formula & symmetry & case & method & remark & result & measured \\
\hline
KO4Cl & I-42m & - & HSE06 & - & atomic volume 17.6 Å³ per atom & KO4Cl (Pnma): volume = 14.80 Å³/atom (120 K, diffraction) \\
SnPbCl$_4$ & No. 2 & - & mBJ & - & hole eff. mass (directional harmonic avg.) 2.969 m_e & - \\
HfZr$_4$Cu & No. 123 & - & PBEsol & - & atomic volume 20.3 Å³ per atom & - \\
MgPt$_2$Al & No. 123 & - & PBEsol & - & orientationally averaged ρλ figure of merit 13.27 10⁻¹⁶ Ω m²; ρλ perpendicular to the c-axis 14.78 10⁻¹⁶ Ω m²; out-of-plane (c-axis) ρλ product 11.02 10⁻¹⁶ Ω m²; Voigt-Reuss-Hill Poisson ratio ν$_{VRH}$ 0.310; polycrystalline longitudinal elastic wave velocity v$_l$ 4.509 km/s; transverse sound velocity v$_t$ of the polycrystalline aggregate 2.365 km/s & - \\
CoAg5 & Cmmm & - & EAM (force field) & not the ground state; without LO-TO splitting & top zone-centre optical mode 191 cm-1 & - \\
InSn & No. 123 & pressure: 1 GPa & PBEsol & - & lowest optical phonon frequency at Γ (imaginary shown as negative) 25.56 cm-1 & - \\
Ni$_2$CuSn & No. 123 & - & MACE-MPA-0 (machine-learned potential) & - & atomic volume 13.3 Å³ per atom & Ni2CuSn (Fm-3m): volume = 13.05 Å³/atom (diffraction) \\
PdAu & No. 8 & - & PBEsol & - & mean density of states in a window of roughly ±0.4 eV centred on E$_F$ 0.968 states/eV per atom; ω$_{max}$(Γ) of the simulation cell 194.1 cm-1; mixing enthalpy (reference states: Pd and Au, both in space group P63/mmc) -77.80 meV per atom & - \\
ZnAu$_2$Sn & No. 225 & - & r2SCAN & - & volumetric mass density 12.68 g/cm3; average nearest-neighbor distance 2.907 Å; unit-cell edge length a 6.715 Å; Zn-site bond length averaged over the 8 nearest neighbours 2.907 Å & - \\
Rh & No. 194 & +1% (0001) biaxial strain & LDA & - & atomic volume 13.5 Å³ per atom & unstrained Rh (Fm-3m): volume = 13.75 Å³/atom (diffraction) \\
YAlIn$_2$F$_8$ & No. 2 & - & r2SCAN & - & ω$_{max}$(Γ) of the simulation cell 592.7 cm-1 & - \\
Cs2SrMnI5Br & I4mm & - & PBEsol & doubtful: the cell and its end members may not have kept one structure & energy of mixing ΔE$_{mix}$ (reference states: Cs$_2$SrMnBr$_6$ and Cs$_2$SrMnI$_6$, both in space group Fm$\bar{3}$m) 2.121 meV per atom & - \\
ordered Mo$_{0.5}$W$_{0.5}$Rh$_2$Cu & No. 65 & - & r²SCAN+SOC & - & mean density of states in a window of roughly ±0.4 eV centred on E$_F$ 0.508 states/eV per atom; energy of mixing ΔE$_{mix}$ (reference states: WRh$_2$Cu and MoRh$_2$Cu, both in space group I4/mmm) 0.072 meV per atom & - \\
TlAlSSe & No. 6 & - & rVV10 & - & formation enthalpy -0.48 eV/atom & - \\
LaTaGe & No. 129 & - & PBEsol & without LO-TO splitting & top zone-centre optical mode 220 cm-1 & - \\
K3VO4 & I-42m & - & HSE06 & - & calculated direct gap E$_g$,dir 5.257 eV & - \\
rhombohedral PbZrCaSrO6 & R3 & - & PBEsol & - & Debye temperature (elastic) 435.6 K & - \\
Ba2WMoO8 & I-4 & - & r²SCANh & - & calculated band gap 5.55 eV & - \\
NiAl$_4$Sn & No. 123 & - & PET-OMat-S (machine-learned potential) & without LO-TO splitting & top zone-centre optical mode 372 cm-1 & - \\
IrAgTe$_4$ & No. 10 & pressure: 1 GPa & LDA & - & atomic volume 24.5 Å³ per atom & - \\
Rb$_3$K$_2$AgBiSb & No. 160 & - & r2SCAN & - & formation enthalpy -0.50 eV/atom & - \\
Ca$_6$SeTe$_5$ & No. 12 & - & HSE06 & - & average distance between Te and its 6 nearest neighbours 3.175 Å & - \\
Pt$_4$GaSi & No. 123 & - & HSE12s+SOC & - & atomic volume 15.6 Å³ per atom & - \\
Zr$_2$As & No. 139 & uniaxial strain ∥ [001]: -2% & PET-OMAD-S (machine-learned potential) & - & atomic volume 19.0 Å³ per atom & - \\
LaNiRuGe2 & I-4m2 & - & HSE12s & - & B$_0$ 124 GPa & - \\
ordered K$_{0.5}$Na$_{0.5}$AgC$_2$N$_2$ & No. 10 & pressure: 4 GPa & r2SCAN & - & calculated band gap 2.79 eV & - \\
AgGaTe$_2$O$_8$ & No. 12 & - & LDA & doubtful: the gap is so narrow that the bands may be crossed or inverted & calculated band gap 0.07 eV & - \\
Ti2V2Pt & I4/mmm & - & PBEsol & - & mean density of states in a window of roughly ±0.2 eV centred on E$_F$ 0.979 states/eV per atom; VRH shear modulus G 60.94 GPa; E$_{Hill}$ 164.7 GPa; C11 253.1 GPa; C12 145.2 GPa; C13 147.2 GPa & - \\
Ba$_3$PtAu$_2$Sb$_3$ & No. 155 & - & PET-OMat-S (machine-learned potential) & without LO-TO splitting & top zone-centre optical mode 165 cm-1 & - \\
AuAgIn & F-43m & - & LDA & without LO-TO splitting & top zone-centre optical mode 160 cm-1 & - \\
NbF$_4$ & No. 139 & - & r²SCAN+rVV10 & - & mean density of states in a window of roughly ±0.4 eV centred on E$_F$ 0.527 states/eV per atom; ω$_{max}$(Γ) of the simulation cell 643.6 cm-1 & - \\
ordered Ba$_{0.25}$Ca$_{0.75}$ZnGe & No. 12 & - & vdW-DF2 & - & mean density of states in a window of roughly ±0.4 eV centred on E$_F$ 0.242 states/eV per atom & - \\